Computed values

crystal & space group & case & theory & volume per atom [Å^3/atom] & observed \\
\hline
intermetallic Mg3La3Pt2Pd & P-62m, hexagonal & - & DFT-PBEsol & 22.8 & - \\
C2H2N2S2 & Pbca, orthorhombic & at 1.5 GPa & r2SCAN+D3(BJ) & 12.8 & C2H2N2S2 (Pbca) at ambient pressure: volume 14.53 Å³/atom (296 K, diffraction) \\
C9H5N & P-1, triclinic & +1.5% biaxial strain in the (001) plane & rVV10 & 11.1 & unstrained C9H5N (P-1): volume 11.28 Å³/atom (120 K, diffraction) \\
Ni3Sb4 (nickel antimonide) & C2/m, monoclinic & at 5 GPa & DFT-PBEsol & 17.5 & - \\
SnCu2S2Te & Imm2, orthorhombic & - & SG4 & 21.9 & - \\
Rb2AgRuF6 & Fm-3m & - & DFT-r2SCAN & 16.6 & - \\
In2Ga3AlAs6 (indium gallium aluminum arsenide) & P1, triclinic & - & DFT-r2SCAN & 24.6 & - \\
Sr5PbS6 & P-31m & - & r2SCAN0 & 27.6 & - \\
Li4SnS4 (lithium orthothiostannate) & I-42m, tetragonal & - & DFT-PBEsol & 21.0 & - \\
Sr3PbO4 (strontium lead oxide) & Pm-3m, cubic & - & PBEsol+U & 16.9 & - \\
TaOBr3 (tantalum oxytribromide) & Aem2, orthorhombic & - & PET-OMat-S+D3(BJ) (machine-learned potential) & 32.2 & - \\
intermetallic CdPd2Ag & Fm-3m, cubic & - & OFR2 & 16.1 & - \\